First-principles data

1. Zr2WTi2C5 (space group R-3m), P = 8 GPa: CHGNet 0.3.0 (machine-learned potential) mean atomic volume 11.0 Å³/atom
2. RbCr5S8 (space group C2/m), ε_biax = +0.5% in the (001) plane: PET-OMat-S (machine-learned potential) mean atomic volume 19.3 Å³/atom [measured: unstrained RbCr5S8 (C2/m): volume = 18.40 Å³/atom (diffraction)]
3. vanadium(III) oxide chloride, freestanding sheet, isotropic in-plane strain of +4.8%: PBEsol work function Φ 5.59 eV
4. Ag2PdSn (space group P3m1): PET-OMat-S (machine-learned potential) Hill shear modulus 14.80 GPa, Hill-averaged Young's modulus 41.71 GPa, C11 83.77 GPa, C12 64.68 GPa, C13 72.40 GPa, C33 128.3 GPa